Computed values

formula	space group	expt.	theory	volume [Å³ per atom]
CsV2Se4	P-1	-	PBE	27.4
ZrCl3	Pmmn	ZrCl3 (C2/m): volume = 40.84 Å³/atom (diffraction)	PBE0	33.7
filled skutterudite LaOs4P12	Im-3	-	PBE	15.9
MnCu3As	P4/nmm	-	r2SCAN+rVV10	13.2
Rb2SnF6	Fm-3m	-	r2SCAN+U	18.5
Rb2ZrBr6	Fm-3m	-	r2SCAN	34.7
CuSbF6	R-3	-	r2SCAN	14.9
Cs2NiAuO4	C2/m	-	r2SCAN+U	23.4